Relaxed structures from a DFT study of Ir on Ba's site in BaTiO3 (R3m)

They can include metastable forms and reference structures, such as a clean host or a free molecule. Learned potentials proposed many of the starting structures, and made any amorphous part.

A periodic cell (Ba25IrO78Ti26, charge +4, atomic moments summing to 0.9 μB), relaxed in r2SCAN:
130
Lattice="-2.8399 11.4772 -4.6628 -8.5196 -1.6396 -9.3255 -5.6797 6.5584 9.3255" pbc="T T T"
O -9.939 4.13 -11.545
O -9.948 8.881 -11.452
Ti -11.258 9.711 -10.475
Ba -8.503 8.214 -9.258
O -12.778 10.724 -9.301
O -9.987 10.661 -9.319
O -8.553 3.277 -9.22
O -9.966 5.781 -9.206
O -11.384 8.203 -9.213
O -7.115 10.683 -9.182
O -14.18 13.123 -9.224
Ti -11.359 6.514 -8.19
Ti -8.438 11.525 -8.172
Ti -8.505 1.856 -8.042
O -8.389 -0.24 -7.301
O -9.911 2.38 -6.954
Ba -11.333 9.857 -6.988
O -7.133 2.448 -6.899
O -11.332 4.91 -6.878
O -5.676 4.888 -6.869
Ba -8.528 4.979 -6.924
O -12.802 7.391 -6.862
O -7.094 7.38 -6.876
O -8.514 9.817 -6.872
Ba -5.673 9.846 -6.925
O -12.758 12.333 -6.885
O -9.983 12.316 -6.887
O -9.896 7.422 -6.839
Ti -8.514 8.239 -5.852
Ti -11.349 13.135 -5.916
Ti -5.586 3.345 -5.823
Ti -11.464 3.353 -5.759
Ba -8.494 1.656 -4.607
O -9.897 4.109 -4.56
O -4.257 4.099 -4.562
Ba -5.708 6.546 -4.61
Ba -11.342 6.592 -4.633
O -12.747 9.041 -4.562
O -6.947 9.013 -4.551
O -3.254 10.81 -4.584
Ba -14.159 11.47 -4.648
Ba -8.552 11.523 -4.632
O -9.908 13.967 -4.551
O -5.69 1.608 -4.542
O -7.114 4.129 -4.543
O -8.527 6.544 -4.51
O -9.933 9.075 -4.529
O -11.382 11.485 -4.534
O -5.798 11.466 -4.543
O -15.625 13.816 -4.546
O -12.888 14.08 -4.539
Ti -8.502 4.911 -3.557
Ti -11.342 9.886 -3.559
Ti -2.814 4.979 -3.538
Ti -14.327 14.685 -3.51
Ti -5.85 10.052 -3.328
Ba -11.361 3.331 -2.261
Ba -5.654 3.294 -2.286
Ba -14.208 8.237 -2.312
Ba -8.494 8.226 -2.301
O -5.636 8.173 -2.264
Ba -2.864 8.194 -2.272
Ba -11.397 13.168 -2.319
Ba -5.634 13.153 -2.326
O -4.294 0.825 -2.24
O -2.814 3.217 -2.157
O -8.515 3.271 -2.219
O -10.048 5.718 -2.19
O -4.289 5.74 -2.208
O -7.091 5.771 -2.195
O -11.367 8.165 -2.234
O -4.304 10.595 -2.232
O -12.818 10.683 -2.206
O -9.934 10.697 -2.195
O -7.138 10.668 -2.22
O -14.203 13.098 -2.226
O -8.522 13.102 -2.205
O -12.768 15.639 -2.211
O -13.038 5.773 -1.809
Ti -2.794 1.589 -1.223
Ti -5.682 6.566 -1.24
Ti -14.204 11.487 -1.234
Ti -11.216 6.688 -1.148
Ti -8.636 11.591 -1.135
O -1.136 2.162 -0.024
Ba -8.5 4.92 0.048
Ba -2.867 4.931 0.042
Ba -8.537 14.785 0.01
O -4.243 2.508 0.148
O -5.684 4.913 0.128
Ir -13.726 5.762 0.097
O -9.937 7.35 0.088
O -7.116 7.421 0.112
O -4.218 7.401 0.133
O -12.721 7.466 0.115
O -8.526 9.807 0.134
Ba -11.343 9.891 0.055
Ba -5.667 9.855 0.054
O -12.741 12.329 0.13
O -9.918 12.33 0.126
O -7.056 12.321 0.089
O -11.35 14.733 0.143
O -11.793 4.963 0.22
Ti -5.631 13.133 1.039
Ti -5.675 3.299 1.097
Ti -8.43 8.248 1.156
Ti -11.427 13.177 1.158
Ba -11.312 6.58 2.428
O -8.508 6.551 2.448
Ba -5.685 6.571 2.38
O -9.984 9.041 2.45
O -7.091 9.029 2.443
O -5.652 11.441 2.431
Ba -8.496 11.492 2.364
O -7.079 13.916 2.387
O -8.49 16.33 2.402
O -7.125 4.119 2.453
O -4.218 4.154 2.486
O -9.912 14.01 2.57
Ti -8.346 14.731 3.349
Ti -8.531 4.932 3.414
Ti -5.622 9.873 3.447
Ba -8.501 8.232 4.686
O -7.049 5.754 4.774
O -4.206 5.78 4.804
O -5.642 8.161 4.842
O -7.142 10.716 4.786
O -8.567 13.131 4.802
Ti -5.797 6.575 5.845
O -7.221 7.326 6.987

A periodic cell (Ba25IrO78Ti26, charge +7, atomic moments summing to 1.8 μB), relaxed in r2SCAN with forces of up to 0.10 eV/Å left:
130
Lattice="-2.8399 11.4772 -4.6628 -8.5196 -1.6396 -9.3255 -5.6797 6.5584 9.3255" pbc="T T T"
O -9.928 4.109 -11.561
O -9.961 8.856 -11.422
Ti -11.396 9.537 -10.421
Ba -8.523 8.159 -9.254
O -12.753 10.722 -9.302
O -9.943 10.677 -9.299
O -8.548 3.299 -9.243
O -9.979 5.748 -9.201
O -11.392 8.174 -9.196
O -7.114 10.631 -9.236
O -14.18 13.127 -9.234
Ti -8.566 11.442 -8.27
Ti -8.546 1.876 -8.154
Ti -11.368 6.404 -8.136
O -8.436 -0.749 -7.736
O -9.927 2.341 -6.972
O -7.154 2.322 -6.983
Ba -11.339 9.827 -6.974
O -5.668 4.847 -6.879
O -11.347 4.892 -6.878
Ba -8.508 4.953 -6.926
O -12.814 7.377 -6.875
O -9.889 7.393 -6.858
O -7.078 7.366 -6.89
O -8.502 9.799 -6.892
Ba -5.717 9.844 -6.928
O -12.735 12.301 -6.885
O -9.941 12.287 -6.893
Ti -8.513 8.207 -5.879
Ti -11.336 13.09 -5.923
Ti -11.427 3.25 -5.764
Ti -5.587 3.299 -5.831
O -5.688 1.57 -4.557
Ba -8.508 1.656 -4.611
O -4.26 4.044 -4.575
O -9.902 4.083 -4.574
O -7.117 4.079 -4.575
Ba -5.704 6.522 -4.627
Ba -11.296 6.576 -4.647
O -12.74 9.026 -4.585
O -9.924 9.048 -4.552
O -3.976 9.34 -4.582
Ba -14.132 11.425 -4.646
Ba -8.549 11.481 -4.636
O -8.51 6.514 -4.53
O -6.969 9.012 -4.542
O -11.363 11.458 -4.547
O -5.73 11.467 -4.511
O -15.583 13.737 -4.519
O -9.891 13.936 -4.537
O -12.889 14.081 -4.529
Ti -8.494 4.886 -3.569
Ti -11.326 9.85 -3.583
Ti -2.812 4.74 -3.453
Ti -14.352 14.633 -3.499
Ti -5.825 9.969 -3.377
Ba -5.682 3.241 -2.282
O -2.766 3.248 -2.263
O -5.635 8.138 -2.266
O -11.344 8.156 -2.25
Ba -8.482 8.196 -2.305
Ba -14.176 8.281 -2.347
Ba -11.404 13.126 -2.329
Ba -5.683 13.102 -2.277
O -4.103 0.823 -2.232
O -8.512 3.228 -2.224
Ba -11.313 3.258 -2.248
O -10.013 5.687 -2.198
O -7.083 5.721 -2.221
O -4.292 5.694 -2.221
Ba -2.877 8.098 -2.244
O -7.109 10.633 -2.234
O -12.814 10.68 -2.207
O -9.919 10.678 -2.216
O -14.209 13.099 -2.229
O -8.492 13.081 -2.212
O -12.785 15.631 -2.245
O -12.891 5.669 -2.063
O -4.313 10.573 -2.11
Ti -5.688 6.524 -1.261
Ti -14.21 11.477 -1.253
Ti -11.212 6.66 -1.201
Ti -8.633 11.544 -1.169
Ti -2.937 1.596 -1.037
Ir -13.916 5.658 -0.26
O -1.215 2.252 0.023
Ba -8.501 4.902 0.028
Ba -2.903 4.911 0.043
O -12.887 7.34 -0.048
Ba -11.332 9.868 0.039
Ba -8.548 14.736 0.046
O -4.154 2.451 0.078
O -12.031 4.897 0.109
O -5.68 4.863 0.13
O -10.01 7.291 0.099
O -7.153 7.369 0.112
O -4.236 7.361 0.141
O -8.549 9.76 0.12
Ba -5.718 9.787 0.059
O -12.742 12.313 0.117
O -9.919 12.296 0.103
O -7.04 12.306 0.107
O -11.36 14.715 0.101
Ti -5.646 13.087 1.068
Ti -11.43 13.15 1.117
Ti -5.802 3.329 1.195
Ti -8.449 8.217 1.162
Ba -11.399 6.519 2.343
Ba -8.51 11.435 2.342
O -7.089 4.078 2.436
Ba -5.71 6.543 2.355
O -9.993 8.982 2.444
O -7.112 9.009 2.42
O -5.66 11.451 2.399
O -7.105 13.99 2.41
O -4.214 4.131 2.492
O -8.514 6.497 2.474
O -9.858 14.112 2.498
Ti -8.642 4.91 3.447
Ti -5.633 9.867 3.408
Ti -8.411 14.46 3.613
O -8.925 16.799 3.987
Ba -8.548 8.165 4.677
O -8.57 13.065 4.745
O -5.683 8.231 4.768
O -7.14 10.682 4.755
O -4.242 5.75 4.864
O -7.015 5.777 4.991
Ti -5.64 6.723 5.727
O -6.743 7.294 7.417

A periodic cell (Ba25IrO78Ti26, charge +6, atomic moments summing to 0.9 μB), relaxed in r2SCAN:
130
Lattice="-2.8399 11.4772 -4.6628 -8.5196 -1.6396 -9.3255 -5.6797 6.5584 9.3255" pbc="T T T"
O -9.923 4.124 -11.543
O -9.939 8.903 -11.434
Ti -11.253 9.697 -10.453
Ba -8.489 8.198 -9.257
O -12.762 10.728 -9.296
O -9.953 10.669 -9.281
O -8.54 3.259 -9.231
O -9.964 5.78 -9.208
O -11.376 8.21 -9.213
O -7.116 10.677 -9.185
O -14.166 13.135 -9.234
Ti -11.351 6.491 -8.181
Ti -8.466 11.501 -8.207
Ti -8.497 1.853 -8.015
O -8.374 -0.236 -7.302
O -9.903 2.374 -6.96
Ba -5.667 9.826 -6.954
Ba -11.333 9.855 -6.974
O -7.122 2.442 -6.902
O -11.333 4.918 -6.891
O -5.667 4.881 -6.875
Ba -8.519 4.966 -6.928
O -12.798 7.396 -6.865
O -7.092 7.371 -6.879
O -8.5 9.802 -6.852
O -12.743 12.345 -6.887
O -9.973 12.32 -6.88
O -9.897 7.411 -6.848
Ti -8.522 8.199 -5.862
Ti -11.334 13.125 -5.917
Ti -5.567 3.344 -5.832
Ti -11.478 3.343 -5.744
Ba -8.49 1.657 -4.605
O -9.883 4.128 -4.569
O -4.247 4.101 -4.566
Ba -5.679 6.531 -4.628
Ba -11.349 6.587 -4.628
O -12.744 9.049 -4.564
O -3.193 10.834 -4.589
O -5.705 11.397 -4.559
Ba -14.154 11.474 -4.65
Ba -8.539 11.512 -4.625
O -5.676 1.605 -4.538
O -7.104 4.132 -4.547
O -8.504 6.565 -4.518
O -6.931 9.023 -4.54
O -9.931 9.069 -4.528
O -11.37 11.492 -4.54
O -15.661 13.883 -4.532
O -12.897 14.087 -4.543
Ti -8.486 4.891 -3.552
Ti -11.33 9.882 -3.567
Ti -2.798 4.971 -3.549
Ti -14.28 14.665 -3.444
Ti -5.816 10.011 -3.264
Ba -11.363 3.333 -2.254
Ba -5.645 3.28 -2.294
Ba -14.201 8.232 -2.33
Ba -8.496 8.23 -2.284
O -5.627 8.204 -2.304
Ba -2.838 8.176 -2.262
Ba -11.38 13.161 -2.316
Ba -5.633 13.152 -2.312
O -4.27 0.817 -2.219
O -2.803 3.215 -2.164
O -8.502 3.288 -2.229
O -10.033 5.721 -2.197
O -4.284 5.75 -2.213
O -7.072 5.786 -2.207
O -11.367 8.17 -2.235
O -4.27 10.594 -2.225
O -12.812 10.688 -2.206
O -9.915 10.701 -2.201
O -7.109 10.678 -2.215
O -14.2 13.108 -2.245
O -8.509 13.111 -2.215
O -12.781 15.629 -2.234
O -13.038 5.769 -1.809
Ti -2.818 1.581 -1.263
Ti -5.661 6.523 -1.213
Ti -11.187 6.692 -1.164
Ti -14.187 11.452 -1.222
Ti -8.634 11.591 -1.132
O -1.088 2.112 -0.027
Ba -8.486 4.924 0.048
Ba -2.852 4.925 0.047
Ba -8.536 14.782 0.013
O -7.051 2.495 0.109
O -4.22 2.488 0.147
O -5.667 4.922 0.101
Ir -13.7 5.767 0.09
O -9.946 7.348 0.082
O -12.726 7.447 0.111
O -7.113 7.425 0.103
O -4.227 7.406 0.112
O -8.514 9.812 0.125
Ba -11.328 9.887 0.053
Ba -5.662 9.852 0.081
O -12.742 12.317 0.123
O -9.91 12.325 0.116
O -7.041 12.332 0.092
O -11.352 14.716 0.131
O -11.826 4.995 0.216
Ti -5.623 13.131 1.043
Ti -5.659 3.28 1.101
Ti -8.406 8.261 1.159
Ti -11.425 13.165 1.151
O -7.126 4.118 2.44
O -8.505 6.54 2.44
Ba -11.292 6.581 2.43
Ba -5.683 6.574 2.382
O -9.974 9.039 2.442
O -7.089 9.032 2.434
O -5.645 11.448 2.428
Ba -8.488 11.5 2.36
O -7.064 13.937 2.394
O -8.498 16.352 2.414
O -4.216 4.155 2.472
O -9.897 14.011 2.563
Ti -8.518 4.93 3.401
Ti -8.342 14.73 3.355
Ti -5.609 9.877 3.452
Ba -8.498 8.223 4.672
O -7.051 5.742 4.758
O -4.196 5.769 4.795
O -5.633 8.156 4.833
O -7.132 10.712 4.782
O -8.542 13.136 4.8
Ti -5.814 6.575 5.84
O -7.209 7.324 6.97

A periodic cell (Ba25IrO78Ti26, charge +3), relaxed in r2SCAN:
130
Lattice="-2.8399 11.4772 -4.6628 -8.5196 -1.6396 -9.3255 -5.6797 6.5584 9.3255" pbc="T T T"
O -9.9 4.139 -11.538
O -9.944 9.119 -11.538
Ti -11.372 9.861 -10.638
O -8.459 3.198 -9.272
Ba -8.522 8.22 -9.27
O -9.948 5.743 -9.21
O -11.338 8.181 -9.229
O -12.807 10.681 -9.209
O -9.895 10.713 -9.209
O -7.109 10.675 -9.224
O -14.171 13.102 -9.238
Ti -11.329 6.596 -8.238
Ti -8.506 11.489 -8.239
Ti -8.735 1.59 -8.091
O -7.034 2.437 -6.966
Ba -8.514 4.922 -6.972
Ba -11.32 9.859 -6.994
O -9.923 2.465 -6.933
O -11.356 4.885 -6.859
O -5.675 4.915 -6.89
O -12.803 7.421 -6.875
O -9.901 7.403 -6.882
O -7.099 7.408 -6.886
O -8.498 9.827 -6.882
Ba -5.675 9.858 -6.943
O -12.732 12.31 -6.881
O -9.934 12.331 -6.872
O -8.569 0.058 -6.846
Ti -5.686 3.274 -5.924
Ti -8.467 8.222 -5.888
Ti -11.313 13.126 -5.897
Ti -11.429 3.32 -5.846
Ba -11.308 6.587 -4.668
O -5.658 1.639 -4.567
Ba -8.497 1.656 -4.626
O -9.888 4.132 -4.56
O -7.101 4.106 -4.579
O -4.197 4.172 -4.56
O -8.481 6.547 -4.566
Ba -5.659 6.561 -4.64
O -12.778 9.035 -4.564
O -7.072 9.063 -4.557
Ba -14.17 11.464 -4.628
Ba -8.499 11.483 -4.646
O -5.695 11.503 -4.588
O -15.772 14.431 -4.579
O -9.975 9.038 -4.53
O -4.329 9.016 -4.55
O -11.351 11.455 -4.544
O -12.856 13.961 -4.546
O -9.941 13.961 -4.537
Ti -8.464 4.941 -3.588
Ti -11.322 9.875 -3.559
Ti -5.595 9.871 -3.58
Ti -2.825 4.802 -3.459
Ti -14.068 14.689 -3.353
Ba -11.227 3.232 -2.362
Ba -5.65 3.281 -2.314
O -2.829 3.345 -2.262
O -9.902 5.802 -2.253
Ba -14.197 8.166 -2.28
Ba -2.843 8.243 -2.295
Ba -8.434 8.255 -2.327
Ba -11.327 13.105 -2.292
Ba -5.72 13.099 -2.299
O -14.261 13.167 -2.304
O -12.795 15.609 -2.286
O -4.186 0.867 -2.22
O -8.491 3.263 -2.206
O -12.733 5.649 -2.225
O -7.049 5.766 -2.241
O -4.257 5.798 -2.233
O -11.421 8.187 -2.191
O -5.67 8.202 -2.214
O -12.816 10.708 -2.217
O -9.928 10.671 -2.219
O -7.133 10.714 -2.201
O -4.26 10.684 -2.222
O -8.534 13.11 -2.198
Ti -5.651 6.586 -1.252
Ti -2.777 1.531 -1.157
Ti -11.131 6.663 -1.203
Ti -14.203 11.351 -1.152
Ti -8.508 11.491 -1.224
Ir -13.295 4.813 -0.538
O -11.401 4.89 -0.018
Ba -8.453 4.936 0.018
Ba -2.884 4.944 0.03
O -13.08 6.696 -0.01
Ba -11.329 9.895 0.044
Ba -5.654 9.867 0.021
Ba -8.512 14.725 0.024
O -4.309 2.493 0.12
O -1.501 2.554 0.122
O -5.686 4.909 0.115
O -10.024 7.38 0.097
O -7.158 7.412 0.114
O -4.232 7.417 0.114
O -8.526 9.822 0.122
O -12.77 12.337 0.097
O -9.976 12.324 0.127
O -7.082 12.338 0.147
O -11.378 14.745 0.091
Ti -5.675 3.281 1.088
Ti -11.384 13.132 1.087
Ti -5.642 13.134 1.09
Ti -8.41 8.295 1.191
Ba -5.663 6.59 2.323
Ba -11.373 6.569 2.363
O -9.947 9.048 2.437
O -7.105 9.028 2.42
Ba -8.512 11.514 2.381
O -9.873 14.073 2.42
O -7.138 4.139 2.463
O -4.226 4.128 2.456
O -8.522 6.528 2.461
O -5.683 11.472 2.456
O -7.11 14.11 2.479
O -8.453 16.749 2.752
Ti -8.477 4.953 3.467
Ti -5.604 9.914 3.469
Ti -8.538 14.688 3.547
Ba -8.53 8.219 4.697
O -8.443 13.269 4.744
O -7.071 5.72 4.811
O -4.278 5.721 4.778
O -5.645 8.167 4.786
O -7.104 10.694 4.776
Ti -5.695 6.591 5.723
O -7.092 7.462 7.091

A periodic cell (Ba11IrO36Ti12, charge +3), relaxed in r2SCAN with forces of up to 0.30 eV/Å left:
60
Lattice="-5.6797 6.5584 -4.6628 2.8399 8.198 4.6628 5.6797 6.5584 -4.6628" pbc="T T T"
O 2.813 9.836 -6.917
Ba -0.048 9.858 -6.921
O 1.432 12.297 -6.915
O 0.023 14.765 -6.858
O 1.434 17.286 -6.886
O -1.402 12.298 -6.849
Ti 0.053 13.103 -6.019
Ti -2.77 8.184 -5.669
O 4.662 8.662 -4.764
Ba -0.015 6.54 -4.65
Ba 2.849 11.475 -4.66
O -2.809 6.572 -4.564
O 1.581 8.919 -4.583
O -1.377 8.998 -4.599
O 0.041 11.403 -4.563
Ba -2.815 11.521 -4.633
O 1.436 13.936 -4.569
O 4.215 13.957 -4.56
Ba -0.034 16.356 -4.63
O 2.842 16.401 -4.593
O -4.098 9.154 -4.466
O 1.401 18.684 -4.495
O -1.477 13.975 -4.419
Ti 2.803 14.654 -3.556
Ti 5.88 9.844 -3.51
Ti -0.084 9.964 -3.42
Ba -0.023 3.367 -2.359
Ba 2.929 8.163 -2.405
O 2.773 3.3 -2.254
O 1.444 5.803 -2.339
Ba -2.828 8.19 -2.271
O -1.417 10.701 -2.309
O 1.413 10.664 -2.254
O 4.172 10.666 -2.282
O 2.787 13.126 -2.261
Ba 5.606 13.063 -2.35
Ba -0.065 13.156 -2.271
O -1.384 5.771 -2.24
O 0.008 8.181 -2.238
O 1.24 15.616 -2.247
O 4.222 15.591 -2.24
Ti -0.004 6.576 -1.298
Ti 2.815 11.459 -1.267
Ti 5.487 16.495 -1.279
Ti -2.941 11.453 -0.941
O 6.216 14.594 -0.111
O 2.834 9.842 0.049
Ba -0.051 9.859 -0.019
O -0.006 4.821 0.076
O 1.432 7.364 0.051
O -1.422 12.276 0.08
O 1.355 12.33 0.085
O 4.329 12.372 0.062
Ti 2.746 8.232 0.96
Ti -0.07 13.141 1.06
Ti 5.678 12.976 1.233
O 1.349 9.064 2.281
O 2.623 6.849 2.81
O 3.915 9.12 2.878
Ir 2.312 8.509 3.848

A periodic cell (Ba11IrO36Ti12, charge +2, atomic moments summing to 0.9 μB), relaxed in r2SCAN with forces of up to 0.22 eV/Å left:
60
Lattice="-5.6797 6.5584 -4.6628 2.8399 8.198 4.6628 5.6797 6.5584 -4.6628" pbc="T T T"
O 0.985 12.543 -7.38
O -2.845 9.836 -6.955
Ba -0.041 9.853 -6.979
O 2.811 9.835 -6.85
Ti 2.762 8.252 -5.852
Ti -3.04 8.152 -5.772
Ti -0.011 13.092 -5.605
O 0.07 11.449 -4.681
O 1.451 13.864 -4.672
Ba -0.023 6.567 -4.633
O 4.492 8.664 -4.557
O 1.557 8.916 -4.583
O -4.171 9.033 -4.625
O -1.335 9.022 -4.615
Ba 2.831 11.455 -4.589
O -1.36 13.884 -4.636
O 4.301 13.869 -4.613
O 2.883 16.292 -4.592
O 1.456 18.727 -4.635
O 3.257 6.476 -4.538
Ir 5.044 6.898 -3.691
Ti 2.772 14.837 -3.454
Ti 2.683 4.821 -3.392
Ti -0.143 9.804 -3.449
Ti 5.715 9.959 -3.419
O -1.38 10.628 -2.363
O 1.458 15.53 -2.354
Ba -0.069 3.25 -2.285
O 1.399 5.703 -2.349
O 4.215 5.716 -2.294
O -1.544 5.762 -2.253
Ba -2.902 8.212 -2.31
O -0.029 8.163 -2.266
O 5.639 8.221 -2.303
O 7.06 10.632 -2.314
O 4.243 10.65 -2.32
O -2.844 13.077 -2.285
Ba -0.046 13.127 -2.287
Ba 5.694 13.149 -2.255
O -1.4 15.591 -2.283
Ba 2.719 8.225 -2.186
O 1.443 10.674 -2.237
O 2.833 13.067 -2.245
O 4.298 15.535 -2.211
Ti 2.807 11.484 -1.229
Ti -0.146 6.594 -1.123
Ti -2.876 11.673 -1.071
O -0.045 4.834 0.019
Ba 2.795 4.937 0.048
Ba -0.031 9.838 0.019
O -1.38 12.231 0.026
O 4.282 12.327 0.04
O 0.076 14.744 0.002
O 1.431 7.348 0.065
O 2.859 9.811 0.074
Ba 5.643 9.838 0.051
O 1.366 12.325 0.095
Ti -0.011 13.174 1.024
Ti 2.7 8.26 1.251
O 1.402 9.024 2.28

A periodic cell (Ba11IrO36Ti12, charge +2, atomic moments summing to 0.9 μB), relaxed in r2SCAN with forces of up to 0.16 eV/Å left:
60
Lattice="-5.6797 6.5584 -4.6628 2.8399 8.198 4.6628 5.6797 6.5584 -4.6628" pbc="T T T"
O -2.775 9.882 -6.969
Ba -0.006 9.88 -6.987
O 1.462 12.305 -6.951
O -1.386 12.324 -6.861
O 0.04 14.794 -6.941
Ti 0.029 13.137 -6.055
Ti 2.746 8.358 -5.868
O -2.766 6.573 -4.673
O -4.211 9.051 -4.651
Ba 2.849 11.53 -4.676
O 3.147 6.593 -4.598
O -1.346 9.048 -4.588
O 1.475 9.005 -4.63
O 4.278 9.114 -4.613
O 0.06 11.435 -4.587
O -1.386 13.982 -4.598
O 1.491 14.001 -4.614
O 2.888 16.441 -4.612
O 1.627 19.066 -4.584
Ti 5.658 9.756 -3.646
Ti -0.036 9.875 -3.581
Ti 2.736 14.74 -3.485
Ti 2.745 4.857 -3.338
Ba 5.524 13.003 -2.482
Ba -2.847 8.17 -2.366
Ba 0.021 13.129 -2.35
O -2.792 3.279 -2.291
Ba -0.004 3.312 -2.33
O -1.349 5.782 -2.289
O 1.487 5.771 -2.314
O 0.064 8.183 -2.269
Ba 2.879 8.216 -2.349
O -1.381 10.688 -2.288
O 1.474 10.682 -2.256
O 4.237 10.682 -2.26
O 2.844 13.141 -2.312
O 1.502 15.601 -2.32
O -1.288 15.655 -2.348
O -4.141 10.762 -2.222
O 4.406 15.586 -2.249
O -2.746 13.286 -2.088
Ti 2.808 11.46 -1.252
Ti -0.1 6.62 -1.225
Ti -2.746 11.309 -1.154
Ti -0.113 16.312 -1.144
Ir 7.628 14.245 -0.748
O 0.056 4.88 0.037
Ba 2.841 4.946 0.028
O -1.376 7.397 -0.005
Ba 0.041 9.811 0.015
Ba 5.703 9.879 -0.03
O -1.289 12.255 0.046
O 1.457 12.341 0.046
Ba 2.856 14.753 -0.008
O 1.521 7.428 0.141
O 2.868 9.878 0.06
O 4.403 12.386 0.054
Ti 2.944 8.255 0.994
Ti -0.044 13.138 1.021
O 1.615 9.043 2.564

A periodic cell (Ba11IrO36Ti12, charge +5), relaxed in r2SCAN with forces of up to 0.86 eV/Å left:
60
Lattice="-5.6797 6.5584 -4.6628 2.8399 8.198 4.6628 5.6797 6.5584 -4.6628" pbc="T T T"
Ba -0.018 9.887 -6.926
O 2.843 9.886 -6.934
O -1.384 12.305 -6.852
O 1.466 12.284 -6.888
O 0.021 14.786 -6.874
Ti -0.03 13.128 -5.962
Ti 2.675 8.367 -5.885
O 4.58 8.772 -4.741
Ba 2.833 11.516 -4.651
O -2.763 6.557 -4.615
Ba 0.019 6.59 -4.632
O -1.573 9.028 -4.622
O 1.505 8.988 -4.607
O 0.02 11.432 -4.573
O 4.276 13.943 -4.597
O 1.482 13.966 -4.574
O 2.874 16.415 -4.623
O -1.417 13.961 -4.526
O 1.427 18.702 -4.545
O -5.072 6.894 -4.1
Ti 2.857 14.644 -3.567
Ti -3.01 4.993 -3.537
Ti -0.063 10.006 -3.402
Ti 5.589 9.992 -3.322
Ba -0.03 3.402 -2.368
O 1.497 5.809 -2.365
Ba 2.865 8.193 -2.385
O 4.254 10.667 -2.358
O -1.358 5.797 -2.257
Ba -2.838 8.203 -2.293
O 0.013 8.195 -2.254
O -4.239 10.652 -2.313
O -1.41 10.723 -2.317
O 1.42 10.699 -2.275
O 2.842 13.147 -2.278
Ba 5.658 13.135 -2.315
Ba -0.075 13.17 -2.288
O 1.373 15.609 -2.302
O 2.769 3.285 -2.24
O 4.32 15.601 -2.233
Ti -0.034 6.613 -1.283
Ti 0.177 16.332 -1.204
Ti 2.69 11.58 -1.143
Ti -2.924 11.436 -0.941
O 6.248 14.71 -0.093
O 0.086 4.761 0.045
Ba 2.84 4.984 0.036
Ba 5.661 9.829 0.037
Ba -0.022 9.859 0.017
O 2.894 9.871 0.011
O 1.446 12.315 0.007
O 4.349 12.398 0.043
O 1.477 7.408 0.094
O -1.396 12.283 0.076
Ti 2.838 8.262 0.955
Ti 5.652 13.005 1.232
O 1.463 9.148 2.328
O 4.036 9.146 2.747
O 2.705 6.954 2.761
Ir 2.389 8.539 3.907
